Crystal & Space group & Case & measured & Theory & V/N [A^3/atom] \\
\hline
ordered AgNaCl$_{1.5}$Br$_{0.5}$ & Pmm2 & under biaxial strain of +1.6% in the (001) plane & - & PET-OMAD-S (machine-learned potential) & 22.3 \\
cubic perovskite barium germanate & - & P = 4 GPa & - & MACE-MPA-0 (machine-learned potential) & 12.3 \\
Al$_{2}$InPAs$_{2}$ & Imm2 & - & - & PET-OMat-S (machine-learned potential) & 24.4 \\
AlB2-type vanadium diboride & - & under biaxial strain of -2% in the (0001) plane & unstrained VB2 (P6/mmm): volume = 7.93 Å³/atom (295 K, diffraction) & PBEsol & 7.4 \\
FeScBi$_{2}$O$_{6}$ & R3 & - & - & PET-OMat-S (machine-learned potential) & 13.5 \\
SnWO5 & Pmm2 & - & - & PBE & 13.4 \\
ordered Cd$_{0.25}$Hg$_{0.25}$Zn$_{0.5}$Te & R3m & - & - & PET-OMAD-S (machine-learned potential) & 31.2 \\
SnPbPAs & R3m & - & - & LDA & 31.0 \\